* GeSi11 (space group C222): DFT (LDA) calculated widest gap near the Fermi level 0.470 eV, calculated gap between filled and empty levels 0.470 eV
* AgAlGeS4 (space group I-4), neutral S vacancy defect, cell size N_atoms = 35: HISS+SOC calculated widest gap near the Fermi level 3.486 eV, calculated gap between filled and empty levels 3.486 eV
* ordered Cd0.25Hg0.5Zn0.25S (space group R3m), neutral S vacancy defect (next to 1 Hg and 3 Zn), cell size N_atoms = 32: DFT (PBEsol) calculated widest gap near the Fermi level 0.620 eV, calculated gap between filled and empty levels 0.620 eV
* CdHgZnS3 (space group Pmm2), neutral H interstitial, cell size N_atoms = 24: hybrid DFT (HSE06) calculated widest gap near the Fermi level 1.489 eV, calculated gap between filled and empty levels 0.000 eV
* ordered In0.625Ga0.375Te0.25Se0.75 (space group P3m1): DD-r2SCANH calculated widest gap near the Fermi level 1.002 eV, calculated gap between filled and empty levels 1.002 eV
* AgIn5S4Se4 (space group P-42m), neutral S antisite on the Se site, cell size N_atoms = 28: r2SCAN+D3(BJ)-ATM calculated widest gap near the Fermi level 0.665 eV, calculated gap between filled and empty levels 0.665 eV
* Ba2TiSnO6 (space group Fm-3m), neutral Sn interstitial, 30-atom cell: SCAN calculated widest gap near the Fermi level 0.952 eV, calculated gap between filled and empty levels 0.952 eV
* Cs2AuBi (space group Cmcm), Te substituting for Bi, 1 in 8: DFT (PBEsol) calculated widest gap near the Fermi level 0.669 eV, calculated gap between filled and empty levels 0.000 eV
* CdZn5S5Se (space group Cm), neutral Se-on-S antisite (site 1 of 5), 36-atom cell: r2SCAN0 calculated widest gap near the Fermi level 3.489 eV, calculated gap between filled and empty levels 3.489 eV
* stannite Cu2CdSnSe4 (space group I-42m): HLE17 calculated widest gap near the Fermi level 1.072 eV, calculated gap between filled and empty levels 0.282 eV [expt.: band gap = 0.9 eV]
* Sr3CaHf4O12 (space group Pm), Zr substituting for Hf (site 1 of 2), 1 in 8: hybrid DFT (HSE06) calculated widest gap near the Fermi level 5.836 eV, calculated gap between filled and empty levels 5.836 eV
* Ga3Al3P4As2 (space group Pm), substitutional Se on the As site (next to 1 Al and 3 Ga), 1 of 4 replaced: hybrid DFT (HSE06) calculated widest gap near the Fermi level 1.858 eV, calculated gap between filled and empty levels 0.000 eV
* K3V5O14 (space group P31m), N substituting for O (site 1 of 4), 1 in 28: r2SCAN0 (remark: doubtful) calculated widest gap near the Fermi level 2.371 eV
* Al6As5Sb (space group P3m1): DFT (r2SCAN) calculated widest gap near the Fermi level 0.873 eV, calculated gap between filled and empty levels 0.873 eV
* Gd2ZnO4 (space group C2/m), neutral Zn vacancy defect, cell size N_atoms = 28: DFT (r2SCAN) (remark: doubtful) calculated widest gap near the Fermi level 2.916 eV, calculated gap between filled and empty levels 0.375 eV
* alpha-Ga2O3 (space group R-3c): DD-RSH-CAM calculated widest gap near the Fermi level 6.138 eV, calculated gap between filled and empty levels 6.138 eV [expt.: band gap = 5.1 eV (α, corundum)]
* La3SeO3 (space group R-3), neutral Se vacancy, 28-atom cell: WC calculated widest gap near the Fermi level 1.881 eV, calculated gap between filled and empty levels 0.025 eV
* BaGe7P12 (space group R-3), substitutional Pb on the Ge site (6-fold site), x_Pb = 14.3%: DFT (r2SCAN) calculated widest gap near the Fermi level 0.861 eV, calculated gap between filled and empty levels 0.861 eV [expt.: undoped BaGe7P12 (R-3): band gap = 1.6 eV (powder, diffuse reflectance)]
* MgCd2HgTe4 (space group Pm), neutral Mg interstitial, 32-atom cell: DFT (PBEsol) calculated widest gap near the Fermi level 0.589 eV, calculated gap between filled and empty levels 0.589 eV
* cubic CaSiO3 perovskite (space group Pm-3m): DD-RSH-CAM calculated widest gap near the Fermi level 7.582 eV, calculated gap between filled and empty levels 7.582 eV
* CuSiO3 (space group Pmma), Sc substituting for Cu, 12.5% Sc: DFT (LDA) (remark: not the ground state; doubtful: the moment doesn't fit the electron count, so bands are partly filled on this k-mesh) calculated widest gap near the Fermi level 1.981 eV, calculated gap between filled and empty levels 0.000 eV [expt.: undoped CuSiO3 (dehydrated dioptase, R-3): band gap = 3.52 eV (powder, 300 K, UV-VIS reflectance)]
* ScIn2GaO6 (space group Cm): HSEsol calculated widest gap near the Fermi level 3.593 eV, calculated gap between filled and empty levels 3.593 eV
* polonium tetraiodide (space group C2/c), substitutional Ti on the Po site, 1 of 8 replaced: DSH calculated widest gap near the Fermi level 2.675 eV, calculated gap between filled and empty levels 2.675 eV
* RaSrBr4 (space group R-3m), neutral Br vacancy defect (10-fold site), cell size N_atoms = 24: hybrid DFT (HSE06) calculated widest gap near the Fermi level 4.199 eV, calculated gap between filled and empty levels 0.425 eV, net spin moment of the cell 1 μB, largest spin moment on one atom 0.031 μB
* Ge11Si (space group P1), neutral Si antisite on the Ge site (site 2 of 6), cell size N_atoms = 36: DFT (r2SCAN) calculated widest gap near the Fermi level 0.464 eV, calculated gap between filled and empty levels 0.464 eV
* PbAt2 (space group C2/m), substitutional Te on the At site, 1 of 24 replaced: r2SCAN+rVV10 calculated widest gap near the Fermi level 1.779 eV, calculated gap between filled and empty levels 0.000 eV
* MgAuF5 (space group P-1): DD-r2SCANH calculated widest gap near the Fermi level 7.695 eV, calculated gap between filled and empty levels 7.695 eV
* Mg2Zn5O7 (space group Imm2): RS-DDH calculated widest gap near the Fermi level 3.724 eV, calculated gap between filled and empty levels 3.724 eV
* K2PtI6 (space group P4/mnc), Se substituting for I (5-fold site), 1 in 24: hybrid DFT (HSE06) (remark: doubtful) calculated widest gap near the Fermi level 1.056 eV, calculated gap between filled and empty levels 1.056 eV [expt.: undoped K2PtI6 (P4/mnc): band gap = 1.36 eV (powder)]
* Tl2ZrBr6 (space group R-3), substitutional Nb on the Zr site, 1 of 4 replaced: r2SCAN+rVV10 (remark: doubtful: the run may have ended in a false, metastable or unconverged electronic or spin state) calculated widest gap near the Fermi level 1.645 eV, calculated gap between filled and empty levels 0.000 eV
* Mg2HgZnTe4 (space group Pm), Bi substituting for Te (next to 1 Hg, 1 Mg and 2 Zn), 1 in 16: EV93 calculated widest gap near the Fermi level 0.741 eV, calculated gap between filled and empty levels 0.000 eV
* SiO2 (space group Cc), Ga substituting for Si (site 2 of 2), 1 in 16: hybrid DFT (HSE06) calculated widest gap near the Fermi level 6.533 eV, calculated gap between filled and empty levels 0.364 eV, net spin moment of the cell 1 μB, largest spin moment on one atom 0.259 μB [expt.: undoped SiO2 (phase not stated): band gap = 9.0 eV (indirect)]